Computed values

UB2 (P6/mmm) was studied in PBE+D3, where its m_spin(U) equals 0.00 μ_B.

cubic uranium(IV) oxide (#225) was studied in r2SCAN0, where its m_spin(U) equals 1.72 μ_B. Experimentally, it has an ordered moment of 1.74 μB (fluorite, for U).

UB4 (P4/mbm) was studied in HSE06+D3, where its m_spin(U) equals 1.74 μ_B.

URu2Si2 (I4/mmm) was studied in LAK, where its m_spin(U) equals 2.36 μ_B. As measured, it has an ordered moment of 0.03 μB (for U, approximate saturation moment).

Within DFT-LDA, rock-salt uranium(II) oxide is found to have a m_spin(U) of 1.32 μ_B.

Within r2SCAN meta-GGA, tetragonal triuranium silicide is found to have a m_spin(U) of 0.56 μ_B.

tetragonal uranium diarsenide (#129) was studied in MS2, where its m_spin(U) equals 1.51 μ_B. Experiment gives UAs2 (P4/nmm) an ordered moment of 1.6 μB (for U, 4.2 K).

UN (Fm-3m) was studied in vdW-DF2, where its m_spin(U) equals 1.51 μ_B. Experiment gives UN (Fm-3m) an ordered moment of 0.75 μB (rocksalt, for U, neutron diffraction).